Computed values

| Crystal | Space group | Method | Formation energy per atom [eV per atom] | lab value |
|---|---|---|---|---|
| PNH3Cl3 | Cm | r²SCAN+D4 | -0.65 | - |
| Na2MgGeS4 | Pc | r²SCAN+rVV10 | -1.15 | - |
| GdCuO2 | R-3m | DFT-PBE | -2.31 | - |
| Ta4CAs2N | P-3m1 | DFT-r2SCAN | -0.66 | - |
| CsAgCoTe2 | Cccm | r²SCAN+rVV10 | -0.50 | - |
| LiMnCo2 | Fm-3m | r²SCAN+rVV10 | 0.28 | - |
| ZrTiCu2 | P4mm | DFT-r2SCAN | -0.11 | - |
| NpRu | Pm-3m | DFT-PBE | 0.02 | - |
| ZnFe2Cr3O8 | R-3m | DFT-r2SCAN | -2.04 | - |
| CaLaReO6 | Aea2 | DFT-r2SCAN | -2.68 | - |
| TlCu2O2 | Imma | HSE06+D3 | -0.53 | - |
| K3NaVBr6 | R-3m | r²SCAN+U | -1.71 | - |
| MnFeSiO4 | Cmc21 | r²SCAN+U | -2.33 | - |
| LiLaRh4B4 | F222 | DFT-PBE | -0.54 | - |
| RbFe2As2 | I4/mmm | DFT-r2SCAN | -0.40 | - |
| CsReBr2Cl2 | C2/c | r²SCAN+rVV10 | -0.99 | - |
| NiBeB | Cmcm | DFT-PBE | -0.17 | - |
| Ca2Mn5In3 | I4/mmm | DFT-r2SCAN | -0.19 | - |
| Dy3Au4Si4 | Immm | DFT-r2SCAN | -0.79 | - |
| La2Co4Ge3Sb | Amm2 | DFT-r2SCAN | -0.52 | - |
| CuFeS2 | F-43m | DFT-r2SCAN | -0.46 | CuFeS2 (I-42d): formation enthalpy -194 kJ/mol (at 298.15 K, from equilibrium measurements) |
| HfTaO4 | C2/m | r²SCANh | -3.28 | - |
| Ba8Mn13Pt3O40 | P2/m | r²SCAN+U | -2.09 | - |
| Mg3PoSe2 | Cc | r²SCAN+rVV10 | -1.19 | - |